First-principles data

vdW-DF3-opt2 run on CaZn2 [Imma] finished: bulk modulus B = 48 GPa
r2SCAN+D3 run on HoRh [Pm-3m] finished: cell parameter a = 3.362 Å [expt.: a = 3.388 Å]
HSE06+D3 run on L12 TaRh3 finished: mean atomic volume = 13.8 Å³/atom [expt.: volume = 14.38 Å³/atom (diffraction)]
PBE+D3 run on gadolinium dicarbide (GdC2) [I4/mmm, tetragonal] finished: cell parameter a = 3.691 Å, c-axis length = 6.230 Å [expt.: a = 3.722, c = 6.295 Å]
r2SCAN+D4 run on ytterbium phosphate (YbPO4) [I41/amd, tetragonal] (remark: without LO-TO splitting) finished: maximum zone-center phonon frequency (no LO-TO splitting) = 1069 cm^-1 [expt.: highest zone-centre phonon = 1065 cm⁻¹ (295 K, micro-Raman)]
DFT (r2SCAN) run on fluorite-type CoSi2 [Fm-3m] finished: cell parameter a = 5.314 Å [expt.: a = 5.36 Å (fluorite, 298 K)]
PBE0 run on X2-yttrium orthosilicate finished: cell parameter a = 14.402 Å, unit cell dimension b = 6.756 Å, c-axis length = 10.440 Å, angle β between lattice vectors a and c = 122.15 degrees [expt.: a = 14.406, b = 6.728, c = 10.421 Å (diffraction, on the paper's own axes)]
AM05 run on NaAsS2 [P21/c, monoclinic] finished: cell parameter a = 5.960 Å, unit cell dimension b = 11.650 Å, c-axis length = 5.562 Å, angle β between lattice vectors a and c = 89.55 degrees
r2SCAN with independent particles and HSE06's gap, where absorption reaches 1 per μm run on rutile TiO2 [P42/mnm], on the r2SCAN structure finished: calculated optical gap = 3.89 eV [expt.: band gap = 3.0 eV (rutile, direct)]
hybrid DFT (HSE06) run on Ca5(BO3)3F [Cm, monoclinic], at the r2SCAN geometry finished: calculated band gap = 6.04 eV
CAM-B3LYP run on tetragonal barium molybdate, at the r2SCAN geometry finished: calculated direct band gap = 8.79 eV [expt.: band gap = 4.43 eV (Urbach fit of absorption edge)]
BLYP run on rock-salt lanthanum phosphide finished: cell parameter a = 6.156 Å [expt.: a = 6.025 Å (NaCl type)]